Calculated properties

According to vdW-DF-cx, Cu2CN2 [I4/mmm] has a calculated smallest direct gap of 1.395 eV.
According to HSE06+D3(BJ), ordered Mg₀.₅Zn₀.₅O [No. 166] (+1% uniaxial strain along [11-20], other dimensions held) has a calculated smallest direct gap of 3.975 eV. Measurements on Mg0.5Zn0.5O (alloy, P63mc) find a band gap of 4.5 eV (film).